Computed values

We ran AM05 on InAl2PAs2 (I-4m2) (-2% uniaxial strain along [110]) and found that its calculated band gap is 1.16 eV.
As measured, CdSe (P63mc) has a volume of 28.05 Å³/atom (diffraction). When zinc-blende CdSe (F-43m) is calculated with r²SCAN, the average volume per atom is 28.9 Å3/atom.
We ran SevenNet-l3i5+D3(BJ) (machine-learned potential) on mazorite (Ba3P2O8) (+6.75% shear strain between [1-100] and [11-20]) and found that its total energy per atom referenced to zero strain is 6.598 meV per atom and its shearing stress (τ) is 2.122 GPa.
We ran HSE06 on Sr2SeS2 (C2/m) and found that its calculated E_g^dir is 2.218 eV.
We ran r²SCAN on Zr4PdZn (P4/mmm) and found that its lowest q = 0 optical phonon frequency ν_opt (minus sign if imaginary) is 84.95 1/cm.
We ran PET-OMAD-S (machine-learned potential) on Zr4RuCu (Cmmm) (-1% biaxial strain in the (100) plane) and found that its average volume per atom is 18.4 Å3/atom.
We ran HSE06 on Cs3Au2I (Immm) and found that its average volume per atom is 54.8 Å3/atom.
We ran HSE06+D3 on Ca2SCl2 (P-3m1) and found that its lowest q = 0 optical phonon frequency ν_opt (minus sign if imaginary) is 90.12 1/cm.
When YAg4Zn2 (I4/mmm) is calculated with r²SCAN, the average volume per atom is 18.1 Å3/atom.
We ran HSE06 on ordered LiIn0.5Al0.5S2 (I-42m) and found that its volumetric mass density is 2.804 g cm⁻³, its mean nearest-neighbor separation is 2.330 Å, its lattice parameter a is 5.413 Å, its lattice parameter c is 11.48 Å and its S–neighbour distance averaged over the 4 closest atoms is 2.394 Å.
When indium niobate (Pnc2) (+1.2% biaxial strain in the (001) plane) is calculated with r²SCAN+D3(BJ), the total energy per atom referenced to zero strain is 3.242 meV per atom and the ⟨σ_∥⟩ (tension positive) is 3.586 GPa.
When NaCl-type scandium monoselenide is calculated with optB88-vdW, the average DOS within approximately ±0.2 eV of the Fermi level is 0.654 states/eV per atom and the mean carrier speed at the Fermi energy is 6.135 10⁵ m/s.
When rubidium lead iodide (I4/mcm) (on the lattice of CsPbI3) is calculated with r²SCAN (remark: without LO-TO splitting), the highest Γ-point phonon frequency is 111 1/cm.
We ran r²SCAN on MoW2Mn6Pt3 (C2/m) (remark: doubtful) and found that its average DOS within approximately ±0.4 eV of the Fermi level is 0.642 states/eV per atom, its DOS spin polarization near E_F is -41.77 % and its largest local spin magnetic moment μ_spin is 2.758 Bohr magnetons.
When Mo4Ag (P-1) is calculated with LDA, the average DOS within approximately ±0.4 eV of the Fermi level is 0.913 states/eV per atom.
We ran CHGNet 0.3.0+D3(BJ) (machine-learned potential) on ordered AgBr0.2I0.8 (I4/mmm) (-2% biaxial strain in the (110) plane) and found that its average volume per atom is 26.4 Å3/atom.
When Rb2KInBr4 (P2/m) is calculated with PBEsol, the lowest q = 0 optical phonon frequency ν_opt (minus sign if imaginary) is 28.56 1/cm, the average ε_∞ is 3.196 and the long-wavelength refractive index n_∞ averaged over polarisation directions is 1.788.
We ran r²SCAN on YNi3Al4 (Im-3m) and found that its average volume per atom is 14.9 Å3/atom.
We ran HISS on CsKPdI3Cl (Pm) and found that its aggregate compressional wave velocity V_P is 2.002 km s⁻¹, its v_t (polycrystal) is 1.117 km s⁻¹ and its θ_D from the mean sound velocity is 105.5 K.
We ran WC on ordered Sr0.25Ca0.75O (Pm-3m) and found that its average volume per atom is 14.5 Å3/atom.
When LuScAs2O8 (I-4) is calculated with Hartree-Fock, the average volume per atom is 11.0 Å3/atom.
We ran r²SCAN on YScCO (P63mc) and found that its static dielectric constant κ is 21.0.
When Zr3ZnAl2 (P4/mmm) is calculated with r²SCAN, the average DOS within approximately ±0.2 eV of the Fermi level is 0.817 states/eV per atom, the direction-averaged Drude plasma frequency is 4.564 eV, the basal-plane Drude plasma energy ħω_p is 5.104 eV, the Drude plasma frequency for light polarized along c is 3.226 eV, the orientationally averaged ρλ figure of merit is 10.32 10⁻¹⁶ Ω m² and the product of resistivity and electron mean free path in the ab plane is 8.152 10⁻¹⁶ Ω m².
We ran HSE06+D3 on TlCl2Br (Cm) (at 3 GPa) and found that its lowest q = 0 optical phonon frequency ν_opt (minus sign if imaginary) is 33.21 1/cm.
We ran r²SCAN on ordered Hf0.5Zr0.5O2 (Pc) and found that its average ε_∞ is 4.698 and its long-wavelength refractive index n_∞ averaged over polarisation directions is 2.167.
We ran r²SCAN on magnesium peroxide (Pa-3) (-1.5% biaxial strain in the (001) plane, other dimensions held) and found that its total energy per atom referenced to zero strain is 4.806 meV per atom and its ⟨σ_∥⟩ (tension positive) is -5.657 GPa.
When CsBaBr3 (I4/mcm) is calculated with r²SCAN, the E_f is -2.41 eV/atom.
Experiment gives ZnIn2Te4 (phase not stated) a band gap of 1.41 eV (85 K, indirect, unpolarized reflection). When ZnIn2Te4 (R3m) is calculated with rVV10, the calculated band gap is 0.00 eV.
When Ca4NPTe (Cmcm) (on the lattice of Ca4NAsTe) is calculated with HSE06, the calculated band gap is 1.59 eV.
We ran PBEsol on MgTiRu2 (P4/mmm) and found that its θ_D from the mean sound velocity is 427.9 K.
We ran SCAN on Al2BiSbTe4 (P2/m) and found that its average DOS within approximately ±0.2 eV of the Fermi level is 0.455 states/eV per atom.
When Ba2GaNbO6 (Fm-3m) is calculated with r²SCAN (remark: without LO-TO splitting), the highest Γ-point phonon frequency is 770 1/cm.